- YSbSe₃ in P2₁/m: DD-RSH-CAM with spin-orbit coupling calculated bandgap 1.41 eV
- alpha-SrGeO₃: DFT-HSE06 calculated bandgap 5.32 eV [observed: band gap = 5.2 eV (optical transmission)]
- BiS₂ in C2/m: HSE06+D3 calculated bandgap 1.62 eV [observed: optical gap = 1.1 eV (at an unstated temperature, by UV-Vis-NIR spectroscopy)]
- ZnP₄ in P4₁2₁2: DFT-HSE06 calculated bandgap 1.50 eV
- In₂Si₂O₇ in P2₁/c: DD-r2SCANH with spin-orbit coupling calculated bandgap 6.32 eV
- CdGa₄As₄S in R3m: G0W0 with spin-orbit coupling calculated bandgap 1.32 eV
- Zr₃TiO₈ in Fmm2: an optimally tuned hybrid with spin-orbit coupling calculated bandgap 5.53 eV
- Ba₄HfTi₃O₁₂ in I4mm: DFT-HSE06 calculated bandgap 3.64 eV
- Gd₂ZrO₅ in Pnma: DFT-HSE06 calculated bandgap 5.39 eV
- RuBe₄ in Cmcm: DFT-r2SCAN calculated bandgap 0.00 eV
- CaGa₁₂O₁₉ in P6₃mc: DFT-HSE06 calculated bandgap 3.87 eV
- Pb₂OSe in C2/c: DD-r2SCANH with spin-orbit coupling calculated bandgap 1.12 eV